1. Sn2GeC (P-4m2): PBE mean Fermi velocity 3.804 10⁵ m/s
2. ordered CsPbCl1.5Br1.5 (Cm): MACE-MPA-0 (machine-learned potential) (remark: without LO-TO splitting) highest zone-center phonon frequency 225 cm⁻¹
3. ZrHf2GeO8 (R3m): BLYP (remark: doubtful) mean electron effective mass 2.43 electron masses
4. rutile titanium(IV) oxide: MACE-MPA-0 (machine-learned potential) (remark: without LO-TO splitting) highest zone-center phonon frequency 761 cm⁻¹ [expt.: highest zone-centre phonon = 826 cm⁻¹ (rutile, Raman)]
5. YTi3N (Pm-3m): PBEsol volume 16 Å³ per atom
6. AuHO (Aem2), -2.4% biaxial strain in the (100) plane, other dimensions held: CHGNet 0.3.0+D3(BJ) (machine-learned potential) energy relative to the unstrained cell 4.935 meV/atom, mean in-plane stress, positive in tension -3.025 GPa
7. Cu3Co3Fe2 (P4mm): LDA computed band gap 0.0 eV
8. SnGeO4 (P2/c), +2% biaxial strain in the (001) plane: PET-MAD-S 1.6 (machine-learned potential) energy relative to the unstrained cell 9.505 meV/atom, mean in-plane stress, positive in tension 6.994 GPa
9. Ga3PAs2 (Cm), +2.4% axial strain along [001] at fixed cross-section: HSE06@PBE computed smallest direct gap 1.044 eV
10. Nb7Ni6 (R-3m): RPBE volume 15 Å³ per atom
11. LiInO2 (I41/amd), +1.2% biaxial strain in the (100) plane: PBEsol computed smallest direct gap 2.482 eV
12. ordered HfPtS3.5Se0.5 (Cm): GLLB-SC mean electron effective mass 0.42 electron masses
13. CuZr (Pm-3m): EAM (force field) shear modulus (Hill average) 40.53 GPa, Young's modulus (Hill average) 108.2 GPa, elastic constant C11 134.2 GPa, elastic constant C12 97.30 GPa, elastic constant C44 68.11 GPa, Poisson's ratio (Hill average) 0.335 [expt.: CuZr (amorphous): shear modulus = 31.25 GPa (metallic glass), Young's modulus = 85.3 GPa (293 K), Poisson's ratio = 0.39 (ultrasonic velocity)]
14. AlN (Fm-3m), +1.6% biaxial strain in the (111) plane, other dimensions held: GW (G0W0 from PBE) computed smallest direct gap 6.633 eV [expt.: AlN (F-43m): smallest direct gap = 5.93 eV (film, spectroscopic ellipsometry)]
15. MgBaTe2O7 (Ama2), +1.5% [100] uniaxial strain: LAK mean electron effective mass 1.00 electron masses
16. omeiite (OsAs2): PBE bulk modulus 165 GPa